Simulation summary

Q: What does DFT (PBE) give for Li2TaNbO6 [Pmm2]?
A: The density is 4.999 g/cm³, the mean distance to the nearest neighbour is 1.939 Å, the lattice constant a is 3.941 Å, the lattice constant b is 7.883 Å, the lattice constant c is 4.103 Å and the mean distance from the Li site to its 12 nearest neighbours is 2.708 Å.

Measurements on unstrained Rb (Im-3m) find a volume of 88.37 Å³/atom (77 K, diffraction).
Task: estimate the RPBE result for bcc Rb (uniaxial strain ε = +2% along [001]).
Answer: volume 100 Å³/atom

In experiments on unstrained WB (I41/amd), the volume is 10.27 Å³/atom (diffraction).
Q: What does r2SCAN meta-GGA give for α-WB [I41/amd] (-0.8% biaxial strain in the (001) plane)?
A: The volume is 10 Å³/atom.

Q: What does LAK give for Ta$_2$Si$_3$C$_5$ [R3m] (remark: doubtful: it includes the strain energy of another functional's geometry)?
A: The formation energy is -0.1 eV/atom.

Task: estimate the r2SCAN meta-GGA result for CsMnCl$_3$ [R$\bar{3}$m] (uniaxial strain ε = +3% along [1$\bar{1}$00]) (remark: not the ground state).
Answer: magnetic moment 1.0 μB/atom

Task: estimate the r2SCAN meta-GGA result for ScInAlN$_3$ [P3m1] (uniaxial strain ε = +0.75% along [11$\bar{2}$0]).
Answer: hole mass (harmonic mean over directions) 0.831 m_e, energy relative to the unstrained cell 0.620 meV/atom and uniaxial stress, positive in tension 2.433 GPa

Experiment gives unstrained PdCu3 (Pm-3m) a volume of 12.56 Å³/atom (diffraction).
Q: What does PET-OMat-S (machine-learned potential) give for Cu3Au-type PdCu$_3$ (biaxially strained by +1% in the (001) plane)?
A: The volume is 13 Å³/atom.

Q: What does PET-MAD-S 1.6 (machine-learned potential) give for LaYPt$_4$Pb$_4$ [P4mm]?
A: The formation energy is -0.6 eV/atom.

As measured, GeSe (Pnma) has a formation enthalpy of -50.3 kJ/mol (298.15 K, fluorine combustion calorimetry).
Q: What does DFT-LDA give for GeSe [P6$_3$/mmc]?
A: The formation energy is -0.2 eV/atom.

Task: estimate the DFT (PBEsol) result for a 2D form of LiO$_4$Br.
Answer: ionization potential 8.3 eV

Task: estimate the DFT (PBEsol) result for LaGa2 [P6/mmm] (-0.75% biaxial strain in the (0001) plane).
Answer: strain normal to the (0001) plane 0.581 %

Q: What does DFT-LDA give for InGaZnO$_4$ [R3m] (-4.5% strain along [0001], no Poisson relaxation)?
A: The mean distance to the nearest neighbour is 1.922 Å, the shortest distance from In to its first shell of neighbours is 2.132 Å and the longest distance from In to its first shell of neighbours is 2.148 Å.

Q: What does MACE-MPA-0 (machine-learned potential) give for RuCo [P3m1] (uniaxial strain ε = -0.8% along [0001])?
A: The energy relative to the unstrained cell is 0.982 meV/atom and the uniaxial stress, positive in tension is -3.132 GPa.

Q: What does DFT (PBE) give for Co$_2$PCl [P$\bar{4}$m2]?
A: The volume is 15 Å³/atom.

Task: estimate the DFT (PBE) result for baddeleyite-type HfO$_2$ (biaxially strained by +2% in the (001) plane).
Answer: electron effective mass 1.52 m_e

Task: estimate the r2SCAN meta-GGA result for In$_4$GaAlN$_6$ [Cm] (uniaxial strain ε = -3.6% along [100]).
Answer: hole mass (harmonic mean over directions) 0.302 m_e, energy relative to the unstrained cell 11.49 meV/atom and uniaxial stress, positive in tension -7.074 GPa

Q: What does MACE-MPA-0 (machine-learned potential) give for Mn$_3$AuZn$_2$ [Cmmm]?
A: The formation energy is 0.0 eV/atom.

Q: What does PET-OMat-S+D3(BJ) (machine-learned potential) give for Li$_5$PH$_2$ [P4/mmm]?
A: The volume is 12 Å³/atom.

Q: What does DFT (PBE) give for Co3NiSi8 [C2/m]?
A: The volume is 13 Å³/atom.

Q: What does PET-OMat-S (machine-learned potential) give for VTaHfC3 [P3m1]?
A: The formation energy is -0.7 eV/atom.

Task: estimate the r2SCAN meta-GGA result for ordered Sn$_{0.25}$Ge$_{0.25}$Si$_{0.5}$O$_2$ [P3] (biaxially strained by +1.6% in the (0001) plane).
Answer: hole mass (harmonic mean over directions) 2.613 m_e, energy relative to the unstrained cell 1.122 meV/atom and mean in-plane stress, positive in tension 0.913 GPa

Q: What does DFT (PBE) give for Co$_7$Pd$_3$ [P3m1] (uniaxial strain ε = +1% along [1$\bar{1}$00])?
A: The mean transverse strain is -0.305 %.

In the lab, ZrO2 (phase not stated) shows a shear modulus of 95 GPa (ceramic, 298 K, dense, CaO-stabilised), a Young's modulus of 190 GPa (298 K), a Poisson's ratio of 0.3 (commercial gauge block ceramic), a longitudinal speed of sound of 7020 m/s (ceramic, sample density 5.70 g/cm3) and a transverse speed of sound of 3660 m/s (ceramic, sample density 5.70 g/cm3).
Task: estimate the PET-OMat-S (machine-learned potential) result for anatase-type ZrO$_2$.
Answer: shear modulus (Hill average) 43.47 GPa, Young's modulus (Hill average) 120.3 GPa, energy relative to the rutile structure -36.09 meV/atom, Poisson's ratio (Hill average) 0.384, longitudinal speed of sound in a polycrystal 7.018 km/s and transverse speed of sound in a polycrystal 3.050 km/s

Q: What does DFT (PBEsol) give for TaNbN2 [Pmm2] (+3% biaxial strain in the (001) plane)?
A: The lattice constant a is 2.951 Å, the lattice constant b is 3.019 Å, the lattice constant c is 4.995 Å, the density is 11.27 g/cm³, the mean distance to the nearest neighbour is 2.227 Å and the shortest distance from Ta to its first shell of neighbours is 2.212 Å.